DFT results

Within DFT (PBEsol), aluminum gallium oxide (AlGaO3) (space group C2/c, No. 15) (biaxial ε∥ = -1.6%, (001) plane) is found to have a calculated smallest direct gap of 3.245 eV. Measurements on AlGaO3 (alloy, R-3c) find a band gap of 6.45 eV (film, XPS energy-loss onset).

Within DFT (PBEsol), ordered CuInTe1.5S0.5 (space group C2, No. 5) (remark: doubtful: the gap is so narrow that the bands may be crossed or inverted) is found to have a calculated smallest direct gap of 0.096 eV.

calcium magnesium molybdenum oxide (Ca3MgMo4O16) (space group C2, No. 5) (+1.5% [001]/[010] shear strain) was studied in HSEsol, where its calculated smallest direct gap equals 4.213 eV.

Within HSE06+D3(BJ), C26H16 (space group P-1, No. 2) is found to have a calculated smallest direct gap of 0.482 eV. In the lab, it shows an optical gap of 1.4 eV (lowest singlet exciton).